Computed values

WVN2 (space group #164), (10-10) slab, 9.7 Å film | PBE | electron work function: 4.4 eV
cubic GaN, (110) slab, 15.9 Å film | optB86b-vdW | ionisation energy: 6.0 eV; vs measured: GaN (P63mc): ionisation energy = 7.5 eV (p-type; sum of electron affinity and band gap)
Bi2VAsO8 (space group #5), silicon dopant on a bismuth site (site 2 of 2), 1 in 4 | PBE (remark: doubtful) | substitution energy: -0.6 eV
TlGeF3, atomically thin sheet | PBEsol | electron affinity χ: 2.0 eV
Se (space group #152), substitutional bismuth impurity, 1 in 27 | PBE+D3(BJ) | unit-cell edge length a: 4.067 Å | unit-cell edge length c: 5.152 Å | average of the 2 shortest interatomic distances from the doping site: 2.750 Å | change in cell volume per atom: 0.664 %
HfGe2SiO8 (space group #6) | PBEsol | electron band mass: 0.40 m₀
Ta3Nb2C5 (space group C2/m), W substituting for Ta (site 1 of 2), 11.1% W | PBEsol | electronic density of states near the Fermi level (within about 0.4 eV): 0.341 states/eV per atom
Ge4SSe2Te (space group #6), arsenic dopant on a selenium site (site 1 of 2), 1 in 8 | rVV10 | substitution energy: 1.2 eV
3C-SiC (space group F-43m), (110) surface, 9.3 Å film, hydrogen-capped | HSE06@PBE | calculated band gap: 3.0 eV; vs measured: bulk SiC (cubic 3C zincblende, F-43m): band gap = 2.4 eV
Nb6BiSb (space group #200), indium dopant on an antimony site, 1 in 4 | r2SCAN | unit-cell edge length a: 5.321 Å | average of the 12 shortest interatomic distances from the doping site: 2.976 Å | change in cell volume per atom: 0.314 %
Ta2NbN3 (space group R32) | MACE-MPA-0 (machine-learned potential) | V/N: 11 Å^3/atom
TaNbSe2Te2 (space group #187), neutral tellurium-on-selenium antisite, 24-atom cell | PBEsol (remark: doubtful) | electronic density of states near the Fermi level (within about 0.4 eV): 0.749 states/eV per atom
W3MoSi8 (space group #10), neutral tungsten vacancy (site 2 of 2), 24-atom cell, from the pure elements | LDA (remark: doubtful: it includes the strain energy of another functional's geometry) | E_f: 3.5 eV
TaNb2N3 (space group #189) | PET-OMat-S (machine-learned potential) | V/N: 11 Å^3/atom
Ag (space group #225), neutral single vacancy, 27-atom cell, from the pure elements | PET-OMat-S (machine-learned potential) | E_f: 0.7 eV; vs measured: Ag (Fm-3m): vacancy formation energy = 1.1 eV (monovacancy)
PtPdGeSi (space group P21/m) | PET-MAD-S 1.6 (machine-learned potential) | frequency of the lowest Γ-point optical mode (negative values denote imaginary frequencies): 62.22 cm^-1